rev-vdW-DF2 predicts that monoclinic SnPtS2Se2 in Pm, no. 6 (remark: doubtful: it includes the strain energy of another functional's geometry) has a formation energy of -0.4 eV per atom. DFT-r2SCAN gives hexagonal CaHgGeSb2 in P-6m2, no. 187 a density of states within about 0.4 eV of the Fermi level of 0.499 states/eV per atom. DFT (LDA) gives a neutral I vacancy (next to 3 Pb) in MgPbI4 in P-3m1 (24-atom cell) a net spin moment of the cell of 0.997 μB and a largest spin moment on one atom of 0.226 μB. vdW-DF-cx predicts that the Hg_Cd defect in tetragonal CdAl2Se4 in I41/amd, no. 141 (1 in 4) has a calculated widest gap near the Fermi level of 1.052 eV and a calculated gap between filled and empty levels of 1.052 eV. In the lab, CdAl2Se4 (I-4) shows an optical gap of 2.95 eV (assuming a direct transition, at room temperature, by optical transmittance and reflectance, on a single crystal). DFT-r2SCAN gives the Se_P defect (3-fold site) in trigonal Al5BN4P2 in P3m1, no. 156 (1 in 8) (remark: doubtful: it includes the strain energy of another functional's geometry) a substitution energy of 1.5 eV. DFT-PBE predicts that a (0001)-oriented hexagonal Mn3Sn surface in P63/mmc, no. 194 (6.5 Å film) has a work function of 4.3 eV. DFT-PBE predicts that a (101)-oriented tetragonal CuO surface in P42/mmc, no. 131 (12.6 Å film) has a surface energy of 0.8 J/m². PET-OMat-S (machine-learned potential) gives trigonal Ta2WNb3C3N3 in P31m, no. 157 an elastic constant C44 of 140.0 GPa, a Poisson's ratio (Hill average) of 0.287, a longitudinal speed of sound in a polycrystal of 6.750 km/s, a transverse speed of sound in a polycrystal of 3.689 km/s and an elastic Debye temperature of 552.3 K. DFT (LDA) predicts that tetragonal SnCuO2 in P4mm, no. 99 (remark: doubtful: it relaxed to a cell whose proportions differ from the given one's by over 8%) has a volume of 14 Å³ per atom. DFT-PBE predicts that orthorhombic YScAl2N4 in Cmmm, no. 65 has a density of 4.528 g/cm³, a mean distance to the nearest neighbour of 2.209 Å, a lattice constant a of 6.330 Å, a lattice constant b of 8.935 Å, a lattice constant c of 3.163 Å and a mean distance from Sc to its 6 nearest neighbours of 2.185 Å. SevenNet-0+D3(BJ) (machine-learned potential) gives HfSnS2Se2 in Pm a bulk modulus of 37 GPa. DFT-PBE predicts that zinc-blende BP has a volume of 12 Å³ per atom. As measured, it has a volume of 11.77 Å³/atom (diffraction).